First-principles data

CoIn2AlO6 in Amm2
functional: hybrid DFT (HSE06)
calculated least direct gap: 2.52 eV

NaAu3Sn4 in P6_3mc, (11-20) surface
functional: DFT (r2SCAN)
surface energy: 0.53 J/m2

B1 PbSe
functional: G₀W₀@r²SCAN (with r²SCAN's spin-orbit coupling added)
calculated least direct gap by G0W0 with spin-orbit coupling: 0.31 eV
calculated excess of the least direct gap over the band gap by G0W0 with spin-orbit coupling: 0.00 eV

Y2Co2Se5 in P-4m2
functional: r²SCAN+rVV10
energy of formation: -1.32 eV/atom

tetragonal Fe2As in P4/nmm
functional: OFR2
energy of formation: -0.04 eV/atom

Ta24Os5Au3 in P4/mmm
functional: DFT (r2SCAN)
volume: 17.0 Å³/atom

Th2IrCd in Cmcm
functional: DFT (r2SCAN)
energy of formation: -0.47 eV/atom

Zr2Mn5Sn3 in Cm
functional: DFT (r2SCAN)
density: 6.98 g/cm³
energy above competing phases: 157 meV/atom
cohesive energy: 3.85 eV/atom
states at Fermi level: 0.51 per eV per atom

SrTcO3 in Cmc2_1
functional: DFT (r2SCAN)
density: 6.01 g/cm³
energy above competing phases: 51 meV/atom
cohesive energy: 5.69 eV/atom

Zn2MnSnO6 in Pc
functional: r²SCAN+U+rVV10
density: 6.14 g/cm³
energy above competing phases: 51 meV/atom

CsFeO2 in Cc
functional: r²SCAN+U
largest atomic moment: 3.67 μB
magnetisation: 0.00 T
lead of parallel spins over the best other order: -345 meV per magnetic atom
experiment: CsFeO2 (Pbca): ordered moment = 3.9 μB (for Fe, neutron powder diffraction)

TiMoAl2 in Pmmm
functional: DFT (r2SCAN)
density: 5.35 g/cm³
cohesive energy: 4.74 eV/atom
states at Fermi level: 0.476 per eV per atom

SnGe5Si in P-1
functional: DFT (r2SCAN)
calculated least direct gap: 0.28 eV

NaFeB2O6 in C2/c
functional: hybrid DFT (HSE06)
calculated band gap: 1.59 eV

Co5O4(AsO4) in F-43m, start: HSE06
functional: spin-polarised G₀W₀@HSE06 (with PBEsol+U's spin-orbit coupling added)
band gap by G0W0 from HSE06 with spin-orbit coupling: 2.31 eV
splitting of the conduction edge between the spins by G0W0 from HSE06 with spin-orbit coupling: 0.39 eV
margin from the conduction edge up to the lowest empty d level by G0W0 from HSE06 with spin-orbit coupling: 0.16 eV

hexagonal Bi2Ge2Te5 in P-3m1
functional: r²SCAN with spin-orbit coupling
inversion energy by r2SCAN (negative if inverted): -0.94 eV